Formula & Space group & Case & expt. & Theory & Remark & Result \\
\hline
ScGaN2 & C2/m & on the lattice of ScInN2 & - & DD-r2SCANH & - & calculated minimum direct band gap 1.811 eV \\
Hf3TiO8 & I-42m & - & - & DD-RSH-CAM & - & calculated minimum direct band gap 6.716 eV \\
CsLaTe2 & R3m & -1.2% uniaxial strain along [11-20] & - & HSE06 hybrid DFT & - & calculated minimum direct band gap 2.760 eV; elastic strain energy 0.678 meV atom⁻¹; longitudinal stress in uniaxial tension (+) or compression (−) -0.414 GPa \\
orthorhombic Al$_3$PAs$_2$ & Imm2 & -1.5% biaxial strain in the (001) plane & - & r2SCAN meta-GGA & - & calculated minimum direct band gap 1.901 eV \\
tetragonal AlB$_2$N$_3$ & I$\bar{4}$m2 & at 3 GPa & - & DFT-LDA & - & calculated minimum direct band gap 3.572 eV \\
tetragonal LaAgMo$_2$O$_8$ & I$\bar{4}$ & +1.5% biaxial strain in the (001) plane & - & HSE06 hybrid DFT & - & calculated minimum direct band gap 4.088 eV \\
GaB2P3 & P3m1 & - & - & HSE06 hybrid DFT & - & calculated minimum direct band gap 2.019 eV; m$_h$* (harmonic average over directions) 0.281 mₑ; Hill shear modulus 107.0 GPa; Young's modulus (Voigt–Reuss–Hill average) 252.2 GPa; elastic tensor component C$_{11}$ 271.3 GPa; elastic tensor component C$_{12}$ 50.40 GPa \\
monoclinic Cu$_2$ZnSnSeTe$_3$ & Cm & +3% biaxial strain in the (001) plane & - & HSE06 hybrid DFT & doubtful & calculated minimum direct band gap 0.438 eV \\
rutile SnO2 & P42/mnm & +3.6% biaxial strain in the (110) plane, other dimensions held & unstrained SnO2 (P42/mnm): band gap = 3.59 eV & r2SCAN meta-GGA & - & calculated minimum direct band gap 0.884 eV \\
SrZn2O3 & Immm & - & - & HSE06 hybrid DFT & - & calculated minimum direct band gap 3.564 eV \\
trigonal ZnGa$_2$SiO$_6$ & P$\bar{3}$m1 & on the lattice of ZnGa2GeO6 & - & HLE17 & - & calculated minimum direct band gap 1.140 eV \\
orthorhombic Na$_3$SbS$_2$Se$_2$ & Fmm2 & - & - & DFT (PBEsol) & - & calculated minimum direct band gap 1.285 eV \\
Cd2SeTe & R3m & +2% uniaxial strain along [0001], other dimensions held & - & HSE06 hybrid DFT & - & calculated minimum direct band gap 0.951 eV \\
monoclinic KInS & P2$_1$/m & +1% biaxial strain in the (001) plane & - & HISS+SOC & - & calculated minimum direct band gap 2.031 eV \\
tetragonal RbAgSi$_2$ & P4/mmm & - & - & HSE06 hybrid DFT & - & calculated minimum direct band gap 1.315 eV \\
MgCdSeTe & R3m & - & - & PBEsol+D3(BJ) & - & calculated minimum direct band gap 1.052 eV \\
bismuthinite (Bi$_2$S$_3$) & Pnma & -0.75% biaxial strain in the (100) plane & Bi2S3 (Pnma): smallest direct gap = 1.7 eV (electrodeposited film) & r2SCAN+D3(BJ)-ATM & - & calculated minimum direct band gap 1.685 eV \\
trigonal PNO & P3$_2$ & - & - & GLLB-SC & - & calculated minimum direct band gap 8.990 eV \\
rhombohedral LiCdSeI & R3m & - & - & HSE06 hybrid DFT & - & calculated minimum direct band gap 2.324 eV; m$_h$* (harmonic average over directions) 0.384 mₑ \\
cubic Ba$_2$LuPO$_6$ & Fm$\bar{3}$m & - & - & HSE06 hybrid DFT & - & calculated minimum direct band gap 6.352 eV \\
monoclinic In$_2$GaAs$_2$P & Cm & - & - & AM05 & doubtful: the gap is so narrow that the bands may be crossed or inverted & calculated minimum direct band gap 0.117 eV \\
2H-SiC & - & -1.6% uniaxial strain along [1-100] & unstrained SiC (3C, F-43m): smallest direct gap = 5.8 eV (X5v-X1c critical point transition, assigned with band calculation, reflectivity) & HSE06 hybrid DFT & - & calculated minimum direct band gap 5.121 eV \\
Zr2SnS3Se3 & P3m1 & - & - & HSE06+D3(BJ) & - & calculated minimum direct band gap 1.728 eV \\
delafossite AgInO2 & R-3m & - & smallest direct gap = 3.0 eV (3-layer polytype, powder, diffuse reflectance) & DSH & - & calculated minimum direct band gap 3.297 eV \\